Calculated properties

SrLa2SnO6 (R3) (R3 order with 40% unlike pairs) was studied in r²SCAN (remark: doubtful: a label or description may not fit the structure that was computed), where its calculated band gap equals 4.14 eV.
Within ωB97X, ordered Mg0.25Hg0.75Se (Fmm2, no. 42) is found to have a calculated band gap of 4.80 eV.
Within r2SCAN0, ordered SnSe0.25S0.75 (Cm, no. 8) (ordered Cm structure with 50% unlike-atom pairs) is found to have a calculated band gap of 1.40 eV. As measured, SnSe0.25S0.75 (alloy, orthorhombic, Pnma) has a smallest direct gap of 1.2 eV (film, UV-Vis transmission).
B2 NiMn (Pm-3m) (-2% uniaxial strain along [001]) was studied in WC, where its calculated band gap equals 0.00 eV. Experimentally, unstrained NiMn (L1_0, P4/mmm) has a band gap of 0 eV (a metal, no gap).
CdFeC2O6 (R-3) (spins alternating (10-10) planes) was studied in HSE, where its calculated band gap equals 3.39 eV.
Within HSE06+D3, Cl (C2/m, no. 12) is found to have a calculated band gap of 3.85 eV.
BaSn (P4/mmm, no. 123) was studied in r²SCAN, where its calculated band gap equals 0.00 eV.
Sr2TiBiO6 (R-3) was studied in N12-SX, where its calculated band gap equals 0.00 eV.
ordered PbSe0.6Te0.4 (C2/m, no. 12) (P = 1.5 GPa) was studied in GW (G0W0 from r2SCAN), where its calculated band gap equals 0.83 eV.
FePtSi (P6_3/mmc, no. 194) (lattice parameters set to FeNiSi values) was studied in mBEEF, where its calculated band gap equals 0.00 eV.
C16H8Br8GaS4Se8 (C2/c, no. 15) (uniaxial strain ε = -0.5% along [001]) was studied in LDA, where its calculated band gap equals 0.00 eV.
Within HSEsol, Na2CuCl3 (I4/mmm, no. 139) is found to have a calculated band gap of 2.97 eV.